With rVV10, we obtain for tetragonal ordered Al0.5Ga0.5 in P4/mmm (at p = 8 GPa) (remark: without LO-TO splitting) a highest Γ-point phonon frequency of 276 cm-1.
Calculations on SrHfO3 in P4/mbm with PET-OMAD-S (machine-learned potential) (remark: without LO-TO splitting) yield a highest Γ-point phonon frequency of 777 cm-1.
With DFT (PBE), we obtain for Sn2Ge3SiN8 in Pm (+2% biaxial strain in the (001) plane) a maximum first-shell bond length around tin of 2.110 Å and an out-of-plane strain normal to (001) of -1.362 %.
Calculations on beta-Ga2O3 in C2/m (+2% biaxial strain parallel to (100)) with GFN1-xTB (tight binding) yield a strain energy E_s of 3.218 meV per atom and an average in-plane stress (tensile positive) of 2.130 GPa.
Calculations on an isolated sheet of ordered HfS0.5Se1.5 (biaxially strained in plane by +1.5%) with HSE06@PBE yield a theoretical bandgap energy of 1.68 eV.
With MACE-MPA-0 (machine-learned potential), we obtain for α-GeTe in R3m a volume of 28.6 A^3/atom. Experimentally, GeTe (Fm-3m) has a volume of 27.16 Å³/atom (diffraction).
Calculations on orthorhombic In3PAs2 in Pmm2 (-2% biaxial strain parallel to (001)) with MACE-MPA-0 (machine-learned potential) yield a volume of 28.2 A^3/atom.
Calculations on cubic ordered Ge0.125Si0.875 in P-43m (-1.2% biaxial strain parallel to (001)) with GFN1-xTB (tight binding) yield a volume of 22.0 A^3/atom.
With DFT-LDA, we obtain for In2GaP3 in P3m1 (+1.5% uniaxial strain along [0001], other dimensions held) a theoretical minimum vertical band gap of 0.436 eV.
Calculations on monoclinic HfMo2SnS8 in C2/m with PET-OMAD-S (machine-learned potential) yield an incompressibility of 38 GPa.
With DFT (PBE), we obtain for Hf3ZrO8 in Pmm2 a theoretical minimum vertical band gap of 4.626 eV.
With optB88-vdW, we obtain for ZrTiMo2Si8 in Pm a theoretical bandgap energy of 0.00 eV.
Calculations on monoclinic ordered HfSbTe0.5Se0.5 in P21/m (at p = 3 GPa) with AM05 yield an electronic DOS in a window of about ±0.4 eV centered on the Fermi energy of 0.445 states/eV per atom.
With DFT (PBEsol), we obtain for rock-salt YN in Fm-3m a crystal density of 5.973 g/cm^3, a mean NN distance of 2.428 Å, a length of lattice vector a of 4.855 Å and an average distance from the N site to its 6 nearest neighbors of 2.428 Å. Experimentally, YN (Fm-3m) has a density of 5.87 g/cm³ (cubic) and a = 4.877 Å (diffraction).
With rVV10, we obtain for corundum-type Ti2O3 in R-3c (+1% uniaxial strain along [0001]) (remark: doubtful) an electronic DOS in a window of about ±0.2 eV centered on the Fermi energy of 0.473 states/eV per atom.
With DFT (PBEsol), we obtain for monoclinic ordered Mg0.5Cd0.25Hg0.25Te in Cm (+1.5% biaxial (001) strain at constant perpendicular cell length) a CBM effective mass of 0.09 m_0.
Calculations on rhombohedral Zn2HfGeO6 in R3 (at p = 4 GPa) with r2SCAN meta-GGA yield a length of lattice vector a of 5.115 Å, a c lattice constant of 13.64 Å, a crystal density of 7.703 g/cm^3, a mean NN distance of 1.923 Å and an average distance from the Ge site to its 6 nearest neighbors of 1.897 Å.
With DFT (PBEsol), we obtain for trigonal TaTi2Si3C6 in P3m1 a formation enthalpy of -0.11 eV atom⁻¹.
Calculations on rhombohedral CuTiO2 in R-3m with PW91 yield an electronic DOS in a window of about ±0.2 eV centered on the Fermi energy of 0.567 states/eV per atom and a ⟨v_F⟩ of 2.996 10⁵ m/s.
With DFT-LDA, we obtain for monoclinic ordered TiSi0.625Ge0.375 in Pm (remark: doubtful: it includes the strain energy of another functional's geometry) a formation enthalpy of -0.59 eV atom⁻¹.
With HSE06@PBE, we obtain for cubic CaSnO3 (at p = 10 GPa) a theoretical bandgap energy of 4.31 eV. Experiment gives CaSnO3 (orthorhombic perovskite, Pnma) at ambient pressure a band gap of 4.4 eV.
With DFT (PBE), we obtain for In2Ga2PSb3 in R3m a formation enthalpy of -0.10 eV atom⁻¹.
Calculations on ZrPtSi2 in Pmn21 (+2.4% biaxial strain in the (010) plane) with DFT (PBE) yield a length of lattice vector a of 4.190 Å, a unit-cell edge length b of 5.684 Å, a c lattice constant of 5.478 Å, a crystal density of 8.720 g/cm^3, a mean NN distance of 2.615 Å and a minimum first-shell coordination distance d_min of Zr of 2.818 Å.
With PET-MAD-S 1.6 (machine-learned potential), we obtain for cubic PdSi in P213 (lattice fixed to that of CoSi) a lowest Γ-point phonon frequency excluding acoustic modes (imaginary reported as negative) of 182.5 cm-1.